DFT results

Within DFT-r2SCAN, GaGe2Te [#164] is found to have a volume of 27.2 Å³ per atom.
The (201) facet of NaBaBO3 [#12] was studied in DFT-r2SCAN, where its surface energy equals 0.72 J/m².
Y2TiN2 [#8] was studied in DFT-r2SCAN (remark: the magnetic order is undecided), where its maximum on-site magnetic moment equals 0.68 μB, its saturation magnetization equals 0.03 T, its unsigned degree of spin polarisation at E_F equals 3 % and its ferromagnetic stabilization energy relative to the lowest competing magnetic order equals -1 meV per magnetic atom.
Within DFT-r2SCAN, MgAl2ZrN4 [#166] is found to have a volume of 11.2 Å³ per atom.
Ba2Sr2MnFeTaWO12 [#9] was studied in DFT-r2SCAN, where its E_form equals -2.81 eV per atom.
zirconium oxide (ZrO2) [#11] was studied in DFT-r2SCAN, where its volume equals 11.8 Å³ per atom. Experimentally, ZrO2 (P21/c) has a volume of 11.70 Å³/atom (diffraction).
Within r2SCAN+U+rVV10, CoSnF4 [#4] is found to have a volume of 14.2 Å³ per atom.
Within DFT-r2SCAN, LiPd2H4 [#227] is found to have a volume of 9.3 Å³ per atom.